Computed values

Q: What does HSEsol give for tetragonal spinel LiZnNbO4 (space group P4322)?
A: The static dielectric constant is 15.
Measurements on it find a static permittivity of 15.6 (powder, microwave dielectric measurement).

Task: estimate the vdW-DF-cx result for scheelite LiYF$_4$ (remark: without LO-TO splitting).
Answer: top zone-centre optical mode 469 cm-1
Experiment gives LiYF4 (I41/a) a highest zone-centre phonon of 447 cm⁻¹ (Raman).

Q: What does HSE06+D3 give for C14 ZrAl$_2$?
A: The unit-cell parameter a is 5.200 angstrom and the unit-cell parameter c is 8.579 angstrom.
Measurements on it find a = 5.271, c = 8.758 Å (C14).

Task: estimate the optB88-vdW result for cubic neodymium boride (NdB$_6$) (space group No. 221).
Answer: unit-cell parameter a 4.133 angstrom
Experiment gives it a = 4.126 Å (CaB6 type, single crystal, X-ray diffraction).

Task: estimate the DFT (r2SCAN) result for CeS (space group Fm-3m).
Answer: unit-cell parameter a 5.800 angstrom
Experiment gives it a = 5.778 Å (cubic).

Q: What does PBE+D3 give for indium phosphide (InP)?
A: The C$_{33}$ is 91.7 GPa, the C$_{44}$ is 42.3 GPa and the C$_{66}$ is 42.3 GPa.
In experiments on InP (F-43m), the C44 is 46 GPa (cubic ZnS structure).

Task: estimate the r²SCAN+D3 result for monoclinic rubidium lead chloride (RbPb$_2$Cl$_5$) (space group No. 14).
Answer: volume 28 Å³/atom

Q: What does rVV10 give for melilite-type Sr$_2$CdGe$_2$OS$_6$?
A: The volume is 25 Å³/atom.

Q: What does r²SCAN-L give for skutterudite CoAs$_3$?
A: The unit-cell parameter a is 8.256 angstrom.
In the lab, CoAs3 (Im-3) shows a = 8.204 Å (skutterudite, 298 K).

Q: What does DFT (LDA) give for delafossite CuGaO2 (space group R-3m) (remark: the highest of several in any direction)?
A: The wavenumber of the LO mode at the zone centre is 763 cm-1.

Q: What does DFT (PBEsol) give for L10 TiAl?
A: The unit-cell parameter a is 2.796 angstrom and the unit-cell parameter c is 4.036 angstrom.
Experimentally, TiAl (tetragonal P4/mmm) has a = 2.826, c = 4.074 Å (phase in multiphase Dy-doped Ti-Al alloy, XRD Rietveld refinement).

Task: estimate the revPBE+D3 result for monoclinic zirconium sulfide (ZrS$_3$) (space group No. 11).
Answer: volume 20 Å³/atom

Task: estimate the rVV10 result for rhombohedral palladium chromium oxide (PdCrO$_2$) (space group No. 166).
Answer: rigidity modulus μ of the isotropic aggregate 63.0 GPa, Young's modulus (isotropic average) 168 GPa, isotropic Poisson's ratio 0.334, C$_{11}$ 221 GPa, C$_{12}$ 97.0 GPa and C$_{13}$ 132 GPa

Task: estimate the BLYP result for tetragonal Re-Al compound Re$_2$Al (space group No. 139).
Answer: volume 15 Å³/atom

Task: estimate the B3LYP result for EuTiO3 (space group Pm-3m).
Answer: unit-cell parameter a 3.929 angstrom
When EuTiO3 (Pm-3m) is measured, a = 3.897 Å (perovskite, cubic or pseudocubic cell).

Q: What does BEEF-vdW give for orthorhombic Hf-Au compound HfAu$_3$ (space group No. 59)?
A: The heat of formation is -0.4 eV atom⁻¹.

Q: What does PBE0 give for spinel CdCr$_2$S$_4$ (space group No. 227) (with r2SCAN cell and atomic positions)?
A: The calculated E$_g$ is 2.7 eV.
When it is measured, the optical gap is 1.6 eV (spinel, 300 K, approximate).

Task: estimate the r²SCANh result for triclinic Ba$_2$B$_{10}$O$_{17}$ (space group No. 2).
Answer: heat of formation -2.8 eV atom⁻¹

Task: estimate the vdW-DF3-opt2 result for Mn7SiO12 (space group I41/acd) (remark: in its own antiferromagnetic order).
Answer: magnetic moment 0.0 μB/atom

Q: What does DFT (LDA) give for red bronze KMo3O9 (space group C2/m)?
A: The magnetic moment is 0.0 μB/atom.

Task: estimate the HISS result for 1T-PtS$_2$ (after r2SCAN+rVV10 structural relaxation).
Answer: calculated E$_g$ 1.6 eV
In experiments on it, the band gap is 0.7 eV (powder, quoted from Hulliger).

Q: What does vdW-DF2 give for Zr5Sn3 (space group P63/mcm)?
A: The heat of formation is -0.3 eV atom⁻¹.
In the lab, Zr5Sn3 (P63/mcm) shows a formation enthalpy of -570 kJ/mol.

Q: What does revTPSS give for Ru?
A: The volume is 13 Å³/atom.
In experiments on it, the volume is 13.55 Å³/atom (diffraction).

Task: estimate the DFT (LDA) result for rock-salt TaC (space group Fm-3m).
Answer: C$_{33}$ 819 GPa, C$_{44}$ 189 GPa and C$_{66}$ 189 GPa
Experiment gives it a C44 of 190 GPa (B1, single crystal, neutron data).